(100) Ca2MoO5 surface [C2], 4.3 Å thick layer | LAK | calculated band gap 2.77 eV
MgTaN2 [I41/amd] | HSEsol+SOC | calculated band gap 0.00 eV
(100) TaNiP surface [Pnma], 6.0 Å thick layer | HSE06 hybrid DFT | calculated band gap 0.00 eV
L12 CoNi3 [Pm-3m] | r2SCAN meta-GGA | calculated band gap 0.00 eV
(110) CaAuZn3 surface [Cmcm], 10.2 Å thick layer | vdW-DF3-opt2 | calculated band gap 0.00 eV
Sc4SbTe2S2 [C2/m] | SG4 | calculated band gap 0.00 eV
(10-11) ilmenite-type CaSnO3 surface, 9.1 Å thick layer | HSE06 hybrid DFT | calculated band gap 3.80 eV; vs experiment: bulk CaSnO3 (R-3): band gap 4.4 eV (powder, optical absorption)
AcOH [R-3m] | BEEF-vdW | calculated band gap 3.52 eV